Calculated properties

With DFT (r2SCAN), we obtain for Hf2ZrTa3Cr6 (Cmmm) a ρ_calc of 11.19 g cm⁻³, a mean nearest-neighbour (NN) spacing of 2.717 Å, a lattice constant a of 4.487 Å, a unit-cell edge length b of 13.46 Å, a c-axis length of 6.401 Å and an average nearest-neighbor distance at the 14-coordinate Cr site of 2.940 Å.
Measurements on CaRuO3 (Cmcm) find a Debye temperature of 607 K (polycrystal, calorimetric, low-temperature heat capacity). With DFT (PBEsol), we obtain for CaRuO3 (Cmcm) an elastic Debye temperature θD of 580.7 K.
With DFT (PBEsol), we obtain for NbRhCu4 (F-43m) a bulk resistivity at room temperature of 25.9 μΩ-cm.
With PBEsol+DMFT, we obtain for Sr2Ni3 (Immm) a long-time d-shell moment in the paramagnet (maximum over sites) of 0.129 Bohr magnetons, a maximum short-time (τ = 0) d-shell moment of 0.943 Bohr magnetons and a mass enhancement m*/m of 1.521.
Calculations on BaMgBiH (P3m1) with DFT (PBEsol) yield an elastic Debye temperature θD of 221.3 K.
With PET-OMAD-S (machine-learned potential), we obtain for KCu2BiCl6 (R-3) a mean atomic volume of 28.2 Å³/atom.
Calculations on Fr2PdPtH4 (Amm2) with DFT (r2SCAN) yield a ρ_calc of 6.777 g cm⁻³, a mean nearest-neighbour (NN) spacing of 2.068 Å, a lattice constant a of 5.398 Å, a unit-cell edge length b of 5.775 Å, a c-axis length of 11.81 Å and an average distance between Pt and its 4 nearest neighbours of 1.692 Å.
With r2SCAN+rVV10, we obtain for Y2Pt2Sn (Immm) an electronic density of states near the Fermi level (within about 0.2 eV) of 0.577 states/eV per atom.
Measurements on Ti2Pd (I4/mmm) find a volume of 16.00 Å³/atom (diffraction). Calculations on C11b Ti2Pd with DFT-LDA yield a mean atomic volume of 15.1 Å³/atom.
With PET-OMAD-S (machine-learned potential), we obtain for NaRh3B (P6/mmm) (remark: without LO-TO splitting) a top zone-centre optical mode of 628 cm^-1.
Calculations on LaLu2Y3Bi6 (C2/m) with MACE-MPA-0 (machine-learned potential) yield a bulk modulus B of 52 GPa.
With hybrid DFT (HSE06), we obtain for Cd2MnI5Cl (Cm) (-3% [100] uniaxial strain) a magnetic moment of 0.56 μB/atom.
Calculations on Y3ScC2S2 (P3m1) with PET-OMat-S (machine-learned potential) yield an elastic constant C44 of 70.27 GPa, a ν (Hill average) of 0.226, a longitudinal wave velocity of the polycrystalline aggregate of 6.712 km s⁻¹, a transverse sound velocity vt of the polycrystalline aggregate of 3.996 km s⁻¹ and an elastic Debye temperature θD of 500.3 K.
With DFT-LDA, we obtain for MoAl2Cu (Pmmm) (remark: doubtful: it includes the strain energy of another functional's geometry) a formation enthalpy of -0.13 eV/atom.
With r2SCAN+SOC, we obtain for Hf3NbC2N2 (P4/mmm) an electronic density of states near the Fermi level (within about 0.2 eV) of 0.283 states/eV per atom.
Calculations on delafossite CuAlO2 (R-3m) (+2% [0001] uniaxial strain) with DFT (r2SCAN) yield an average Poisson strain of -0.396 %.
With hybrid DFT (HSE06), we obtain for ordered Ge0.75Si0.25 (P-4m2) a theoretical lowest direct band-gap energy E_dir of 1.248 eV.
Calculations on TaTiMoS6 (P3m1) with r2SCAN+D3(BJ) yield a ρ_calc of 5.104 g cm⁻³, a mean nearest-neighbour (NN) spacing of 2.431 Å, a lattice constant a of 3.272 Å, a c-axis length of 18.14 Å and an average nearest-neighbor distance at the 6-coordinate Ta site of 2.454 Å.
With DFT (PBEsol), we obtain for Ca2MgZnGa4Al2 (C222) a longitudinal wave velocity of the polycrystalline aggregate of 5.374 km s⁻¹, a transverse sound velocity vt of the polycrystalline aggregate of 3.281 km s⁻¹ and an elastic Debye temperature θD of 399.7 K.
With PET-OMat-S (machine-learned potential), we obtain for SrZr2Pt2 (I4/mmm) a bulk modulus B of 92 GPa.
With r2SCAN+SOC, we obtain for Zr2TaNbGe2 (Immm) a formation enthalpy of -0.75 eV/atom.
Measurements on unstrained ZrN (NaCl type, Fm-3m) find a band gap of 0 eV (a metal, no gap). With HSEsol, we obtain for rock-salt ZrN (Fm-3m) (+3% biaxial strain in the (111) plane) a theoretical energy gap of 0.00 eV.
Calculations on RbNa2P (Pmmn) with hybrid DFT (HSE06) yield a formation enthalpy of -0.32 eV/atom.
In the lab, unstrained NaBr (Fm-3m) shows a volume of 26.65 Å³/atom (305 K, diffraction). With PET-OMAD-S+D3(BJ) (machine-learned potential), we obtain for rocksalt NaBr (Fm-3m) (+1% [110] uniaxial strain) a mean atomic volume of 24.6 Å³/atom.